Ag1 Al1 Hg2 Te4 (I-42m), at 6 GPa by PET-OMat-S (machine-learned potential) => V/N 30.2 A^3/atom
O4 Zn2 Zr1 (Fd-3m) by PET-MAD-S 1.6 (machine-learned potential) => V/N 11.7 A^3/atom
As3 In4 Sb1 (Pmm2) by GFN1-xTB (tight binding) => V/N 29.7 A^3/atom
Cd1 Mg1 S1 Se1 (Pmm2) by r2SCAN => V/N 20.5 A^3/atom
Hf1 S3 Se1 Zr1 (Pm), [001] axis strained uniaxially by -1% by r2SCAN+D3(BJ) => V/N 23.2 A^3/atom
Sn (Cmce) by PBEsol => V/N 26.4 A^3/atom; vs expt.: Sn (I41/amd): volume 27.06 Å³/atom (298 K, diffraction)
Cs2 H6 Ir1 K1 (Fm-3m) by LDA => V/N 15.9 A^3/atom
Nb5 Zn1 (Cmmm) by PBEsol => V/N 16.9 A^3/atom
thortveitite-type Sc2Si2O7, ε_biax = -3% in the (100) plane by PBEsol => V/N 11.1 A^3/atom; vs expt.: unstrained Sc2Si2O7 (C2/m): volume 11.47 Å³/atom (diffraction)
Ge1 Li1 P1 (R3m) by r2SCAN => V/N 18.9 A^3/atom
Au2 Mo1 Pt2 (P-3m1), [1-100] axis strained uniaxially by +2% by MACE-MPA-0 (machine-learned potential) => V/N 16.6 A^3/atom
In1 Pd9 Sn2 (P-3m1) by optPBE-vdW => V/N 16.7 A^3/atom